{"formula": "MgNb2O4", "sg": "Pnnm, orthorhombic", "xc": "r2SCAN meta-GGA", "shear modulus [GPa]": 123, "Young's modulus (Y) [GPa]": 301}
{"formula": "AlSiAsO5", "sg": "C2/c, monoclinic", "xc": "r2SCAN meta-GGA", "shear modulus [GPa]": 49, "Young's modulus (Y) [GPa]": 120}
{"formula": "SnAs2", "sg": "Pbam, orthorhombic", "xc": "r2SCAN+rVV10", "shear modulus [GPa]": 14, "Young's modulus (Y) [GPa]": 35}
{"formula": "chromium diboride", "sg": "R-3m, rhombohedral", "xc": "DFT (PBEsol)", "shear modulus [GPa]": 251, "Young's modulus (Y) [GPa]": 588, "observed": "CrB2 (P6/mmm): shear modulus = 175 GPa (single crystal, 300 K, rectangular parallelepiped resonance), Young's modulus = 540 GPa"}